When monoclinic PdCu₄Al₄Sn (space group Cm) (biaxially strained by +0.5% in the (001) plane) is calculated with DFT (PBEsol), the volume is 14.9 Å³ per atom.

We ran DFT (PBE) on TiMo3N4 (space group P2/m) and found that its density of states within about 0.2 eV of the Fermi level is 0.449 states/eV per atom.

When tetragonal Sc₃Ga₂N₅ (space group I4/mmm) is calculated with DFT (PBEsol) (remark: doubtful: the gap is so narrow that the bands may be crossed or inverted), the calculated band gap is 0.14 eV.

When cubic SrCd₃O₄ (space group Pm3̄m) is calculated with PET-OMat-S (machine-learned potential), the volume is 14.7 Å³ per atom.

We ran DFT (PBEsol) on trigonal Cd₂HgF₆ (space group P3̄m1) and found that its calculated band gap is 1.93 eV.

When monoclinic Ag₃CuNi₂Sn₂ (space group Pm) (under uniaxial strain of +1% in the [001] direction) is calculated with r2SCAN meta-GGA (remark: doubtful: the average over energy may be far from the value at the Fermi level itself, and can even change the other way), the density of states within about 0.2 eV of the Fermi level is 0.417 states/eV per atom.

We ran HSE06@PBE on tetragonal BAlP₂ (space group P4̄m2) (applied [110]–[001] shear of +3%) and found that its calculated band gap is 1.26 eV.

When rhombohedral Bi₄S₃Te₃ (space group R3m) is calculated with HSE06 hybrid DFT, the calculated smallest direct gap is 0.544 eV. In experiments on Bi2Te1.5S1.5 (alloy, R-3m), the band gap is 0.2 eV (ARPES at 10-80 K).

We ran DFT (PBEsol) on Ba2SrTi3O9 (space group P4mm) (+2.4% biaxial strain in the (001) plane, other dimensions held) and found that its calculated band gap is 1.71 eV.

When 3R-MoSSe is calculated with PBE+D3(BJ), the lattice constant a is 3.217 Å, the lattice constant c is 18.48 Å, the density is 6.227 g/cm³ and the mean distance to the nearest neighbour is 2.444 Å.

We ran AM05 on matlockite PbFCl and found that its bulk modulus is 57 GPa.

When cubic PbRuO₃ (space group Pm3̄m) is calculated with DFT (PBE), the bulk modulus is 162 GPa. When PbRuO3 (orthorhombic perovskite Pbnm, Pnma) is measured, the bulk modulus is 189.8 GPa (powder, 300 K, synchrotron XRD in diamond anvil cell).

When SrCa3O4 (space group C2/m) is calculated with DFT (PBE), the volume is 15.0 Å³ per atom.

When YZrS2 (space group R-3m) (at 12 GPa) is calculated with SevenNet-0 (machine-learned potential) (remark: doubtful: it relaxed to a cell whose proportions differ from the given one's by over 8%), the volume is 17.8 Å³ per atom.

We ran PET-OMat-S (machine-learned potential) on orthorhombic La₃Ru₄Fe₄B₆ (space group Fmm2) and found that its shear modulus (Hill average) is 66.60 GPa, its Young's modulus (Hill average) is 177.0 GPa, its Poisson's ratio (Hill average) is 0.329, its longitudinal speed of sound in a polycrystal is 5.644 km/s, its transverse speed of sound in a polycrystal is 2.848 km/s and its elastic Debye temperature is 402.3 K.

We ran LDA (VWN) on NbSiC2 (space group P3m1) and found that its density of states within about 0.2 eV of the Fermi level is 0.598 states/eV per atom and its mean Fermi velocity is 3.000 10⁵ m/s.